Calculated properties

ilmenite-type cadmium metagermanate | HSE06 | calculated band gap 3.36 eV
HoAgSe2 (P2/m) | HSE06 (remark: 4f levels left out) | calculated minimum direct band gap 2.44 eV
FeMnAcSrO6 (No. 129) | r2SCAN+U | volume per atom 11.9 A^3/atom
Ba3IrC3N3 (No. 174) | r2SCAN | volume per atom 22.0 A^3/atom
ScNbO4 (scandium orthoniobate) (No. 2) | r2SCAN | calculated minimum direct band gap 3.54 eV [experimental value: ScNbO4 (monoclinic wolframite-type, P2/c): band gap 4.8 eV (powder, UV-vis diffuse reflectance)]
LaYFe4 (F-43m) | PBE | maximum magnetic moment on an individual atom 2.22 μ_B | μ0M 0.89 T | magnitude of the spin polarisation of the Fermi-level density of states 64 % | energy gain of the FM state over the most stable alternative spin configuration 90 meV per magnetic atom
KBiO2 (C2/c) | HSE06 | calculated band gap 2.87 eV
As4S7 (C2/m) | r2SCAN+D4 | calculated band gap 1.60 eV
CaMgSi (Pnma) | r2SCAN | density ρ 2.24 g/cc | E_compound − E_competing phases -89 meV per atom | cohesive energy (E_coh) 3.32 eV/atom
FeMn2F6 (No. 162) | PBE | volume per atom 12.8 A^3/atom
Li3P7 (trilithium heptaphosphide) (No. 160) | r2SCANh | volume per atom 20.8 A^3/atom
Rb2CN2 (rubidium cyanamide) (No. 12) | r2SCAN | ΔHf -0.56 eV/atom
Lu2YFe3Al3 (R-3m) | PBEsol | volume per atom 16.8 A^3/atom
GdLu3O6 (R3) | PBE | maximum magnetic moment on an individual atom 6.78 μ_B | μ0M 0.57 T | energy gain of the FM state over the most stable alternative spin configuration 0.0 meV per magnetic atom
Cd2Ni6CN (No. 123) | r2SCAN | net spin moment 0.00 μ_B/atom
NiCa2H6 (No. 225) | r2SCAN | ΔHf -0.52 eV/atom